Computed values

Q: What does PBE+U give for Ba2CoVO6 [P-3m1]?
A: The volume is 14 Å³ per atom.

Q: What does optB88-vdW give for 1T-TaSe2 [P-3m1] (+1% biaxial strain in the (0001) plane)?
A: The volume is 23 Å³ per atom.
When unstrained TaSe2 (P63/mmc) is measured, the volume is 21.75 Å³/atom (diffraction).

Q: What does PBE give for Li2Al2SiGe3O12 [P1] (-0.8% uniaxial strain along [100])?
A: The volume is 11 Å³ per atom.

Q: What does PBEsol give for orthorhombic HfO4Zr [Cmmm]?
A: The volume is 13 Å³ per atom.

Task: estimate the RPBE result for hcp Nb [P6_3/mmc].
Answer: volume 19 Å³ per atom
Measurements on Nb (Im-3m) find a volume of 18.07 Å³/atom (diffraction).

Task: estimate the PET-OMat-S+D3(BJ) (machine-learned potential) result for cubic CsH6MnNa [F-43m].
Answer: volume 16 Å³ per atom

Task: estimate the PBEsol result for trigonal Al2Bi3In [P3m1].
Answer: volume 34 Å³ per atom

Task: estimate the SevenNet-l3i5 (machine-learned potential) result for rhombohedral GaIn5N6 [R3].
Answer: volume 15 Å³ per atom

Task: estimate the MACE-MPA-0 (machine-learned potential) result for rhombohedral CdGeMgO6Si [R3] ((0001) in-plane biaxial strain of +1.5%).
Answer: volume 11 Å³ per atom

Task: estimate the PET-OMAD-S+D3(BJ) (machine-learned potential) result for Co2GeSi [P21].
Answer: volume 11 Å³ per atom

Q: What does MACE-MPA-0 (machine-learned potential) give for In5As4Sb [Cm]?
A: The volume is 31 Å³ per atom.

Q: What does PBE give for GaAl3O6 [R3] (+2.4% biaxial strain in the (0001) plane)?
A: The volume is 9 Å³ per atom.

Q: What does rev-vdW-DF2 give for HfC [P3m1]?
A: The volume is 14 Å³ per atom.

Q: What does rev-vdW-DF2 give for trigonal Bi3GeSbTe7 [P3m1] ((0001) in-plane biaxial strain of -1.5%)?
A: The volume is 32 Å³ per atom.

Q: What does PBEsol give for orthorhombic CCrN2Nb2 [Immm] ((001) in-plane biaxial strain of +1.2%)?
A: The volume is 10 Å³ per atom.

Task: estimate the PBE result for monoclinic As2GaIn [Cm] (uniaxial strain ∥ [100]: +1.2%).
Answer: volume 27 Å³ per atom